Simulation summary

r2SCAN+rVV10 predicts that Ba1 Bi1 Po3 (P4/nmm) has a V/N of 38.5 A^3/atom.
r2SCAN+D4 gives Br1 La1 S1 (P4/nmm) a V/N of 29.2 A^3/atom.
r²SCAN predicts that RhPt (P4/mmm) has a V/N of 14.5 A^3/atom.
r²SCAN predicts that Au5 Cu1 (P-62m) has a V/N of 16.8 A^3/atom.
PBEsol gives H1 La6 O1 Pb2 (Fm-3m) a V/N of 25.6 A^3/atom.
r²SCAN gives Rb10Cu7Hg5Te20 (P-4m2) a V/N of 32.6 A^3/atom.
r²SCAN predicts that AlTh2SiN5 (Ima2) has a V/N of 12.5 A^3/atom.
r2SCAN+rVV10 predicts that fluorite-type NbH₂ has a V/N of 7.8 A^3/atom. Experimentally, NbH2 (Fm-3m) has a volume of 7.92 Å³/atom (diffraction).
r²SCAN predicts that C3 Nb4 S1 (P3m1) has a V/N of 12.4 A^3/atom.
r²SCAN predicts that LaSbSiO6 (P312) has a V/N of 12.6 A^3/atom.
r²SCAN gives Br2 I2 Rb1 Tl1 (I4mm) a V/N of 42.7 A^3/atom.
r2SCAN+rVV10 predicts that Cl4 I2 Rb2 Se1 (I4/m) has a V/N of 32.0 A^3/atom.
rev-vdW-DF2 gives Rb2CaBiI (P4/nmm) a V/N of 45.7 A^3/atom.
r2SCAN+rVV10 gives Al1 Au1 Hf1 (P6₃/mmc) a V/N of 17.7 A^3/atom.
r2SCAN+rVV10 predicts that F1 H5 O2 (C2) has a V/N of 8.2 A^3/atom.
r2SCAN+rVV10 gives Ba1 S2 (I4/mcm) a V/N of 27.3 A^3/atom. In experiments on Ba1 S2 (C2/c), the volume is 29.04 Å³/atom (diffraction).
rev-vdW-DF2 predicts that Bi1 Br1 Mg1 Rb2 (P4/nmm) has a V/N of 38.4 A^3/atom.
LDA gives KTaMoO6 (R3m) a V/N of 12.9 A^3/atom.
r²SCAN predicts that Ag1 F5 Li4 (C2/m) has a V/N of 9.8 A^3/atom.
r2SCAN+rVV10 predicts that K1 P1 S4 Zn1 (I222) has a V/N of 24.8 A^3/atom.
r2SCAN+D4 predicts that Cl3 Se1 Zr1 (P2/c) has a V/N of 27.8 A^3/atom.
r2SCAN+rVV10 predicts that Na2HgSnTe4 (I-42m) has a V/N of 30.7 A^3/atom.
r²SCAN gives Al2 Mg1 Si2 (P-3m1) a V/N of 19.0 A^3/atom.
HSE06+D3 predicts that MoS3 (P-1) has a V/N of 19.6 A^3/atom.